Formula & Space group & Method & Result & experiment \\
\hline
LiCd2Te2F13 & P1 & r²SCAN+D4 & mass per unit volume 4.65 g/cm³; E_compound − E_competing phases 46 meV atom⁻¹ & - \\
Rh5Pt2As2 & Cmcm & the learned potential PET-MAD, at its own relaxed structure and not DFT's & relaxed volume (MLIP only) 15.21 Å³/atom; formation energy (MLIP relaxation, no DFT) -0.287 eV/atom; MLIP E_hull (MLIP-relaxed structure) 68 meV atom⁻¹ & - \\
Lu2TaO4(AsO4) & I-4 & r2SCAN meta-GGA & formation energy -3.04 eV/atom & - \\
PrAsTe & Pnma & DFT (PBE) & cell volume per atom 28.0 Å³/atom & volume = 26.90 Å³/atom (153 K, diffraction) \\